compound, symmetry, functional, formation energy [eV per atom], experiment
Ti2WGa, P4/mmm, r2SCAN meta-GGA, -0.3, -
Sn(SCN)F, Pnma, r²SCAN+rVV10, -0.7, -
LiNbO3-type LiReO3, -, r²SCAN+rVV10, -1.9, -
V2Ga5, P4/mbm, r²SCAN+rVV10, -0.3, "formation enthalpy = -116 kJ/mol (powder, 298 K, direct synthesis calorimetry)"
Bi7AlSi8O28, C2, r²SCANh, -2.3, -
Bi3(Se2O5)(SeO3)3F, P21, r2SCAN meta-GGA, -1.1, -
Sr2Ag6In, P-3m1, r2SCAN meta-GGA, -0.2, -
Sc4V23HgGe24, C2, r2SCAN meta-GGA, -0.4, -
Zr3CuGa3, C2/m, r2SCAN meta-GGA, -0.6, -
K2O2, Cmce, r2SCAN meta-GGA, -1.2, formation enthalpy = -495.8 kJ/mol (298 K)
Li2HfWO6, R3, r2SCAN meta-GGA, -2.8, -
2H-NbTe2, P63/mmc, rev-vdW-DF2, -0.4, -